Calculated properties

With DFT-PBEsol, we obtain for Fe substituting for W (FeW) in C₂SiW (space group P3m1, no. 156) (11.1% Fe-doped) a unit-cell edge length a of 3.082 angstrom, a lattice parameter c of 5.542 angstrom, an average distance from the dopant site to its 4 nearest neighbors of 1.964 angstrom and a volumetric strain based on volume per atom of -1.136 %.

With DFT-r2SCAN, we obtain for Hf substituting for Sb (HfSb) in a sheet of BiSbSe₂Te (1/7 substitution) a computed largest energy gap near the Fermi level of 0.926 eV and a computed energy separation between the highest filled and lowest empty states of 0.000 eV.

With DFT (LDA), we obtain for Hf2ZrSe3Te3 (space group P3m1) a near-Fermi-level density of states (DOS, window half-width ≈ 0.4 eV) of 0.241 states/eV per atom.

Calculations on Mg₅CdPb₆O₁₂ (magnesium cadmium lead oxide) (space group I4mm, no. 107) with DFT-PBE yield a harmonic mean of the directional hole effective masses of 1.090 mₑ.

With DFT-PBEsol, we obtain for the (10-10) surface of delta′-NbN (space group P63/mmc) (10.2 Å film) a work function of 3.76 eV. When NbN (phase not stated) is measured, the work function is 3.92 eV.

Calculations on a (100) film of TiNbO4 (about 10 Å thick ({110} on the underlying tetragonal axes), with Se for the outermost O) with DFT-r2SCAN yield a near-Fermi-level density of states (DOS, window half-width ≈ 0.2 eV) of 0.356 states/eV per atom, a spin polarization P close to the Fermi level of 50.97 % and a largest on-site spin moment of 0.759 Bohr magnetons.

With DFT-PBEsol, we obtain for CdGeO₆SiZn (space group R3, no. 146) a CBM effective mass of 0.24 mₑ.

Calculations on Al3InP2As2 (space group Fmm2) with PET-OMAD-S+D3(BJ) (machine-learned potential) yield a formation energy per atom of -0.36 eV/atom.

With PET-OMAD-S (machine-learned potential), we obtain for Br substituting for Te (BrTe) in ordered WS₁.₅Te₀.₅ (space group Pmn2₁, no. 31) (1/4 substitution) (remark: doubtful: it includes the strain energy of another functional's geometry) a substitution energy of 0.15 eV.

Calculations on a sheet of CuSnO₂ (copper tin oxide) (space group P4mm, no. 99) (N = 3 layers) with DFT (LDA) (remark: doubtful) yield a near-Fermi-level density of states (DOS, window half-width ≈ 0.2 eV) of 0.418 states/eV per atom.

With DFT-r2SCAN, we obtain for As₂Ga₃P (100) (space group I4̄m2, no. 119) (film 8.0 angstroms in thickness) a mean nearest-neighbour distance of 2.385 angstrom, a slab thickness d between the centres of the outermost atoms of 6.484 angstrom and a minimum distance between any two atoms of 2.326 angstrom.

With DFT-r2SCAN, we obtain for Ni₂GaAs (nickel gallium arsenide) (space group Pmn2₁, no. 31) (remark: doubtful) a Fermi-level density of states of 0.369 states/eV per atom.

Calculations on tetragonal CsAuI3 (space group I4/mmm) with DFT-PBE yield a density ρ of 5.263 g/cm^3, a mean nearest-neighbour distance of 3.004 angstrom, a unit-cell edge length a of 8.462 angstrom and a lattice parameter c of 12.52 angstrom. Experimentally, CsAuI3 (I4/mmm) has a = 8.284, c = 12.092 Å (297 K, diffraction).

With WC, we obtain for BInNSb (space group P3m1, no. 156) (with -1.2% equibiaxial strain parallel to (0001) in the ordered crystal's frame) a near-Fermi-level density of states (DOS, window half-width ≈ 0.4 eV) of 0.144 states/eV per atom.

With DFT-PBEsol, we obtain for GeSiSn (space group Cm, no. 8) a formation energy per atom of 0.08 eV/atom.

With EAM (force field), we obtain for the (110) facet of Fe-Co-Al compound Fe₂CoAl (space group P4/mmm, no. 123) (film 3.8 angstroms in thickness) a γ_surf of 1.57 J/m2.

Calculations on the (100) facet of InAlO₃ (indium aluminum oxide) (space group C2/m, no. 12) (film 18.9 angstroms in thickness) with DFT-PBE yield an electron affinity of 4.11 eV.

With WC, we obtain for rh-indium sesquioxide (0001) (film 9.7 angstroms in thickness) (remark: doubtful: it includes the strain energy of another functional's geometry) a γ_surf of 1.18 J/m2.

Calculations on a neutral Ge vacancy (VGe) (next to 2 Ge and 2 Pb) in PbGe₃ (lead germanide) (space group P4̄m2, no. 115) (Ge-rich limit, 32-atom supercell) with SevenNet-l3i5 (machine-learned potential) yield a formation energy of 0.52 eV.

Calculations on the (010) surface of TaNbC2 (space group C2/m) (4.7 Å film) with DFT-r2SCAN yield a near-Fermi-level density of states (DOS, window half-width ≈ 0.2 eV) of 0.550 states/eV per atom.

Calculations on BaOS₂Ti (space group P4/mmm, no. 123) with MACE-MPA-0 (machine-learned potential) (remark: doubtful: the cell and its end members may not have kept one structure) yield a formation energy referenced to the Pm3̄m phases of BaTiO₃ and BaTiS₃ of 26.64 meV per atom.

With PET-MAD-S 1.6+D3(BJ) (machine-learned potential), we obtain for ordered Mg₀.₅Zn₀.₅Cl₂ (space group P2/m, no. 10) an atomic volume of 21.4 Å³/atom.

With DFT-PBE, we obtain for B2 rhodium aluminide (110) (space group Pm3̄m, no. 221) (film 10.6 angstroms in thickness) a γ_surf of 1.76 J/m2.

With DFT-PBE, we obtain for a (010) film of ordered Sn₀.₅Si₀.₅O₂ (thickness ≈ 10 Å, indexed as {110} in the underlying tetragonal cell, S substituted for the outermost O) a near-Fermi-level density of states (DOS, window half-width ≈ 0.2 eV) of 0.087 states/eV per atom.

With PBE+D3(BJ), we obtain for TiSn₂S₆ (titanium tin sulfide) (space group C2/m, no. 12) an atomic volume of 21.3 Å³/atom.

Calculations on ordered Zr₀.₅Ti₀.₅Si₂ (110) (space group F222, no. 22) (film 8.5 angstroms in thickness) with DFT-PBEsol yield a mean nearest-neighbour distance of 2.541 angstrom, a slab thickness d between the centres of the outermost atoms of 7.580 angstrom and a minimum distance between any two atoms of 2.458 angstrom.

Calculations on arsenic(III) selenide (space group C2/m, no. 12) with HSE06@PBE yield a computed largest energy gap near the Fermi level of 0.963 eV and a computed energy separation between the highest filled and lowest empty states of 0.963 eV. Experiment gives As2Se3 (P21/c) a band gap of 1.99 eV (an indirect gap, at 10 K, by electroabsorption, on a single crystal).

Calculations on Ge₂HfSi₂Ti (space group C2, no. 5) with DFT-PBEsol yield an atomic volume of 15.7 Å³/atom.

Calculations on the Co-Pd compound CoPd (space group P4/mmm, no. 123) with DFT (LDA) yield an atomic volume of 12.3 Å³/atom.

Calculations on ordered In₀.₅Ga₀.₅Te (space group I222, no. 23) with DFT-PBE yield a Ga–neighbour distance averaged over the 4 closest atoms of 3.077 angstrom.

With DFT (LDA), we obtain for a sheet of HfPt₂SSe₅ (space group Cm, no. 8) (thickness 1 layer) (remark: doubtful) an IP of 5.61 eV.

With PET-MAD-S 1.6 (machine-learned potential), we obtain for ZnInAlS₄ (zinc indium aluminum sulfide) (space group R3m, no. 160) a stiffness matrix element C44 of 32.06 GPa, a Voigt-Reuss-Hill Poisson ratio ν_VRH of 0.360, a longitudinal wave velocity of the polycrystalline aggregate of 5.406 km/s, a polycrystalline transverse sound velocity of 2.530 km/s and a Debye temperature derived from elastic moduli of 310.2 K.